DFT results

## AlZr3N [Cmcm], -1% biaxial strain parallel to (001)
GGA-PBE results
unit-cell edge length a: 3.335 angstrom
b-axis length: 11.46 angstrom
unit cell dimension c: 9.076 angstrom
volumetric mass density: 6.027 g/cm3
⟨dNN⟩: 2.389 angstrom
shortest N–neighbor distance in the first coordination shell: 2.248 angstrom
measured: AlZr3N (Cmcm): a = 3.369, b = 11.498, c = 8.982 Å (single crystal, single-crystal X-ray diffraction, on the paper's own axes)

## InV2C [P63/mmc], +3% uniaxial deformation along [1-100]
MACE-MPA-0 (machine-learned potential) results
total energy per atom referenced to zero strain: 7.941 meV/atom
longitudinal stress in uniaxial tension (+) or compression (−): 6.225 GPa

## Ba2ZnWO6 [Fm-3m], +1.2% uniaxial strain along [110]
GLLB-SC results
remark: doubtful
hole effective mass (harmonic mean over directions): 0.924 m_0

## Mo2Se3Te [P3m1], -1% uniaxial strain along [11-20]
MACE-MPA-0+D3(BJ) (machine-learned potential) results
lowest Γ-point phonon frequency excluding acoustic modes (imaginary reported as negative): 20.60 cm⁻¹

## Ge4SeS3 [Pm]
rev-vdW-DF2 results
formation energy from the elements: -0.36 eV per atom

## C40 TaSi2, +1.5% uniaxial deformation along [1-100]
GGA-PBE results
density of states within about 0.2 eV of the Fermi energy: 0.344 states/eV per atom

## LiMgGa2Ge2 [P3m1], +4.5% shear strain between [0001] and [1-100]
GGA-PBEsol results
⟨dNN⟩: 2.664 angstrom
shortest Li–neighbor distance in the first coordination shell: 2.786 angstrom
distance from lithium to the furthest atom in its first coordination sphere: 3.306 angstrom

## Al8C3Sn3 [C2/m]
GGA-PBEsol results
volumetric mass density: 4.147 g/cm3
⟨dNN⟩: 2.150 angstrom
unit-cell edge length a: 21.86 angstrom
b-axis length: 3.256 angstrom
unit cell dimension c: 7.130 angstrom
cell angle beta (conventional cell): 106.3 degrees

## Ga4As3P [P-43m]
GGA-PBE results
unit-cell edge length a: 5.685 angstrom
volumetric mass density: 4.832 g/cm3
⟨dNN⟩: 2.438 angstrom

## SnWO5 [Pmm2], at 8 GPa
r²SCAN results
mean atomic volume: 13.5 Å^3/atom

## BC2P [P2221]
GGA-PBE results
formation energy from the elements: 0.18 eV per atom

## SnVS4 [P3m1]
PBE+D3(BJ) results
formation energy from the elements: -0.65 eV per atom

## PdFe [Pm-3m]
MACE-MPA-0 (machine-learned potential) results
remark: not the ground state
C11: 97.25 GPa
C12: 172.5 GPa
C44: 92.27 GPa

## MoSeTe [Pm], +1.6% (001) biaxial strain, out-of-plane dimension fixed
HSE06@PBE results
calculated lowest direct bandgap: 1.238 eV

## CdP2 [I4122], +4.5% shear strain between [110] and [001]
GGA-PBEsol results
electron effective mass m*: 0.30 m_0

## Al2SrGeO6 [P4/mmm], pressure: 2 GPa
GGA-PBEsol results
mean atomic volume: 10.3 Å^3/atom